Computed values

With PBEsol, we obtain for CuAlAsCl (space group R3m, #160) (+2.4% biaxial strain in the (0001) plane) a strain component in the direction normal to (0001) of -1.499 %.

With LDA, we obtain for Co3NiSi8 (space group Cmmm, #65) a density of states N(E) averaged over approximately EF ± 0.4 eV of 0.272 states/eV per atom.

With PET-OMat-S (machine-learned potential), we obtain for Ni3PSn2Cl (space group R3m, #160) (-2% uniaxial strain along [11-20]) an E_strain of 1.525 meV per atom and a uniaxial stress (tension positive) of -1.492 GPa.

With PBEsol, we obtain for Cu2CoSnS4 (space group Fmm2, #42) (+2% uniaxial strain along [010]) a mean atomic volume of 19 Å³/atom. Measurements on unstrained Cu2CoSnS4 (I-42m) find a volume of 19.63 Å³/atom (diffraction).